Computed values

With rev-vdW-DF2, we obtain for WSn₂PtS₈ in P2/m a density of states within about 0.4 eV of the Fermi level of 0.249 states/eV per atom.
With r2SCAN, we obtain for BeCu₂SnSe₄ in C2 a volume of 21.6 Å³ per atom.
In experiments on unstrained BiVO4 (Pbcn), the volume is 13.51 Å³/atom (diffraction). With PBEsol, we obtain for tetragonal scheelite BiVO₄ (uniaxial strain ∥ [001]: -3%) a volume of 12.4 Å³ per atom.
With PBEsol, we obtain for Mg5NiIn in P4/mmm a formation energy of -0.08 eV per atom.
Calculations on ordered Sn₀.₂₅Ge₀.₂₅Si₀.₅O₂ in Pm with r2SCAN yield a mean electron effective mass of 0.36 electron masses.
Calculations on Ba₃MgTa₂Se₉ in P-3m1 with PBEsol (remark: without LO-TO splitting) yield a highest zone-center phonon frequency of 311 cm⁻¹.
Calculations on Ag2MnSeO6 in R3 with r2SCAN yield a mean electron effective mass of 0.47 electron masses.
Calculations on Co₃Pt₂Pd₂Ni in P-4m2 with v2-sregTM yield a density of states within about 0.2 eV of the Fermi level of 1.011 states/eV per atom, a spin polarisation near the Fermi level of -64.16 % and a largest spin moment on one atom of 2.070 μB.
With PBEsol, we obtain for CuAl₂O₄ in P-42m (remark: without LO-TO splitting) a highest zone-center phonon frequency of 741 cm⁻¹.
With PBEsol, we obtain for ordered MgSn₀.₅Si₀.₅As₂ in I-4 (+1% isotropic strain within the (100) plane) a hole mass (harmonic mean over directions) of 0.206 m_e, a median energy of the optical transitions of 3.476 eV, an energy relative to the unstrained cell of 1.110 meV/atom and a mean in-plane stress, positive in tension of 0.702 GPa.
With r2SCAN+rVV10, we obtain for ordered Ti₀.₈Zr₀.₂Fe in P4/mmm (pressurized to 6 GPa) a density of states within about 0.2 eV of the Fermi level of 0.236 states/eV per atom.
With PET-OMat-S (machine-learned potential), we obtain for Fe₂PtAl₃ in P4/mmm a shear modulus (Hill average) of 89.02 GPa, a Young's modulus (Hill average) of 228.4 GPa, an elastic constant C11 of 241.8 GPa, an elastic constant C12 of 151.1 GPa, an elastic constant C13 of 124.0 GPa and an elastic constant C33 of 296.4 GPa.
Calculations on TiSiC₂ in P6₃mc (under +3.6% shear between [0001] and [11-20]) with PBEsol yield an energy relative to the unstrained cell of 2.485 meV/atom and a shear stress of 1.896 GPa.
Calculations on C₁₆H₁₁BrO in P2₁/c (pressurized to 1.5 GPa) with r2SCAN-L yield a hole mass (harmonic mean over directions) of 3.627 m_e.
With HSE06, we obtain for Al7N2P2As3 in Cm (on the lattice of Ga7N2P2As3) a calculated smallest direct gap of 1.624 eV and a hole mass (harmonic mean over directions) of 0.405 m_e.
With rSCAN, we obtain for Ga₆Se₅S in P3m1 a calculated smallest direct gap of 1.437 eV.